According to DD-RSH-CAM, zinc blende MgTe (+2.4% biaxial strain parallel to (001)) has a theoretical smallest direct gap of 3.434 eV. Experimentally, unstrained MgTe (zincblende, F-43m) has a band gap of 3.4 eV (direct, low temperature).
At the rSCAN level, rhombohedral In4PBiSb2 (R3m, #160) (remark: doubtful: it includes the strain energy of another functional's geometry) shows an energy of formation of -0.17 eV per atom.
At the r2SCAN level, tetragonal TiNbMoSi (P4mm, #99) shows a resistivity from phonons at 300 K (in the basal plane) of 32.06 μΩ cm, a resistivity from phonons at 300 K (along c) of 44.45 μΩ cm, an electron-phonon coupling constant λ of 0.600 and an electrons' mean free path at 300 K of 3.387 nm.
According to r2SCAN+rVV10, hexagonal TiS (P63/mmc, #194) (-1.2% [1-100] uniaxial strain) has a volume of 14.7 Å³ per atom. In the lab, unstrained TiS (P63/mmc) shows a volume of 15.18 Å³/atom (diffraction).
At the HSE06 level, tetragonal Ir8CoRu (P4/m, #83) shows a theoretical band gap of 0.00 eV.
According to DD-r2SCANH, monoclinic Ag2Au2SnPbO4 (C2, #5) (-1% biaxial strain parallel to (001)) has a theoretical smallest direct gap of 1.931 eV.
According to PBEsol, B4CO4 (I-4) has a theoretical band gap of 5.29 eV.
At the HISS level, tetragonal Ca4AlAs (P4/mmm, #123) shows a theoretical band gap of 0.00 eV.
At the r2SCAN level, WC2 (R-3m) shows a density of states within about 0.2 eV of the Fermi level of 0.219 states/eV per atom.
According to LDA, orthorhombic SrLiZn2Ga (Imm2, #44) has a volume of 19.3 Å³ per atom.
According to PBEsol, monoclinic FeCo2Ni5 (P2/m, #10) has a volume of 10.5 Å³ per atom.
According to LDA, B1 BaTe has a shear modulus (Hill average) of 19.02 GPa, a Young's modulus (Hill average) of 48.33 GPa, an elastic constant C11 of 87.54 GPa, an elastic constant C12 of 8.87 GPa, an elastic constant C44 of 11.14 GPa and a highest zone-centre vibration of the computed cell of 109.2 cm⁻¹.
According to AM05, ScZrRh2 (Fm-3m) has a density of states within about 0.2 eV of the Fermi level of 0.781 states/eV per atom and a mean Fermi velocity of 4.232 10⁵ m/s.
According to PET-OMat-S (machine-learned potential), orthorhombic W2IrNi (Pmm2, #25) has a lowest optical phonon at the zone centre (negative if imaginary) of 62.22 cm⁻¹.
According to PET-MAD-S 1.6+D3(BJ) (machine-learned potential), antifluorite Li2O has a volume of 7.7 Å³ per atom. Experimentally, it has a volume of 8.22 Å³/atom (diffraction).
According to r2SCAN+rVV10, monoclinic BaMoO4 (P21/m, #11) (remark: doubtful: it includes the strain energy of another functional's geometry) has an energy of formation of -2.76 eV per atom. In experiments on BaMoO4 (I41/a), the formation enthalpy is -1507.5 kJ/mol, or -2.604 eV/atom (298 K).